Simulation summary

formula  symmetry  system  theory  remark  result  measured
Ag12Sn2BiPb  I4/mmm, #139  -  DFT-PBEsol  -  ΔEf 0.02 eV atom⁻¹  -
PbBe2ZnSe4  Pm  -  DFT-r2SCAN  -  mh* (harmonic average over directions) 0.577 m_e  -
CrSe (chromium(II) selenide)  Cmcm, #63  -  PET-OMat-S (machine-learned potential)  -  volume 19.6 Å³ per atom  CrSe (P63/mmc): volume = 17.69 Å³/atom (diffraction)
CdTaNi2  P4/mmm  -  DFT-r2SCAN  -  electronic DOS in a window of about ±0.2 eV centered on the Fermi energy 0.436 states/eV per atom; average Fermi velocity 4.590 10⁵ m/s; GH 58.32 GPa; isotropic Young's modulus in the Voigt–Reuss–Hill (VRH) scheme 154.3 GPa; elastic constant C11 222.4 GPa; elastic constant C12 145.7 GPa  -
CsVCl3 (cesium vanadium trichloride)  P6_3/mmc, #194  -  PBEsol+SOC  -  magnetic moment 0.48 μB/atom  -
Cr7Al  I4/mmm, #139  -  DFT-PBEsol  -  electronic DOS in a window of about ±0.2 eV centered on the Fermi energy 0.760 states/eV per atom; GH 116.1 GPa; isotropic Young's modulus in the Voigt–Reuss–Hill (VRH) scheme 301.6 GPa; elastic constant C11 405.7 GPa; elastic constant C12 177.8 GPa; elastic constant C13 173.4 GPa  -
PtAg15  P-6m2, #187  -  r2SCAN+SOC  -  theoretical bandgap 0.00 eV  -
ordered KPbAs0.5Sb0.25P0.25  Cm, #8  -  DFT (LDA)  doubtful: it includes the strain energy of another functional's geometry  ΔEf -0.31 eV atom⁻¹  -
NpS (neptunium monosulfide)  Fm-3m, #225  -  DFT (LDA)  -  electronic DOS in a window of about ±0.2 eV centered on the Fermi energy 3.045 states/eV per atom; average Fermi velocity 1.062 10⁵ m/s; spin polarisation in the vicinity of the Fermi level 79.31 %; max. atomic spin moment ms 3.361 Bohr magnetons  ordered moment = 0.9 μB (for Np, 4.2 K)
La4Ag3Au  P4/mmm, #123  at 1 GPa  DFT-PBEsol  -  volume 25.8 Å³ per atom  -
Rh2CoAl3  P4/mmm  -  WC  -  electronic DOS in a window of about ±0.2 eV centered on the Fermi energy 0.326 states/eV per atom  -
Au2Ga  Fm-3m  -  PET-OMat-S (machine-learned potential)  -  volume 19.5 Å³ per atom  Au2Ga (Cmc21): volume = 16.81 Å³/atom (diffraction)